tetragonal CuAlSe2 (copper aluminum selenide) [P42/m, #84], +0.75% biaxial strain parallel to (001) by SOGGA → V/N 24.2 Å³/atom [experimental value: unstrained CuAlSe2 (I-42d): volume 21.54 Å³/atom (diffraction)]